OsSb₂ [No. 58]
functional: AM05
ΔE_f: -0.01 eV atom⁻¹
measured: formation enthalpy = -22.2 kJ/mol (powder, high-temperature direct synthesis calorimetry)

Fe(SO₄)F [No. 15], absolute temperature 300 K
functional: r²SCAN+U
wavenumber below which modes carry 90% of the heat in a polycrystal with 100 nm grains: 287 cm-1

Ti₂CoNi [No. 38]
functional: DFT-r2SCAN
mean spins by Hirshfeld partitioning (Co): 0.55 μB

UMn₂Si₂ [No. 139]
functional: DFT-r2SCAN
colour parameter L*: 76
a* coordinate in CIELAB color space: 1
colour coordinate b*: 5
chroma C*: 5

Fe₅Al₄ [No. 139]
functional: r²SCAN+SOC
aluminum orbital moment m_orb for S ∥ c: -0.002 μB
Al orbital magnetic moment (spin quantization axis along a): -0.001 μB

ThGa₂ [No. 191], electrons in the conduction band
functional: HSE06+SOC
highest power factor normalised by the relaxation time at 300 K: 23 ×10¹⁰ W/(m K² s)
highest power factor normalised by the relaxation time at 600 K: 71 ×10¹⁰ W/(m K² s)
highest power factor normalised by the relaxation time at 900 K: 130 ×10¹⁰ W/(m K² s)

CsVOF₃ [No. 55], absolute temperature 300 K
functional: r²SCAN+U
c-axis lattice thermal conductivity: 2.4 W m-1 K-1

LaAuO₂ [No. 71]
functional: DFT-r2SCAN
electric field gradient V_zz at Au: -42.0 ×10²¹ V/m²
η of the EFG at Au: 0.55

CrRh₈Pt₂ [No. 12]
functional: r²SCAN+SOC
Cr orbital magnetic moment (spin quantization axis along [0.49 0 1]): 0.021 μB
Pt orbital magnetic moment (spin quantization axis along [0.49 0 1]): 0.028 μB
orbital moment μ_L of Cr for b-axis magnetisation: 0.007 μB
orbital moment μ_L of Pt for b-axis magnetisation: 0.023 μB

CsSbF₆ [No. 148], Ge_Sb defect, under the most favorable growth conditions for the defect
functional: r²SCAN with HSE06 band edges
remark: further charges may be stable
formation energy with the Fermi level at midgap: 0.29 eV

alpha-HfW₂O₈, vanadium substituting for Hf
functional: r²SCAN with HSE06 band edges
charge-state transition level (1+/0) referenced to the VBM: 2.38 eV
charge-state transition level (1+/0) under the CBM: 3.06 eV
charge-state transition level (1-/2-) under the CBM: 0.78 eV

K₄Pu₃TiS₈ [No. 166]
functional: r²SCAN+rVV10
ΔE_f: -1.86 eV atom⁻¹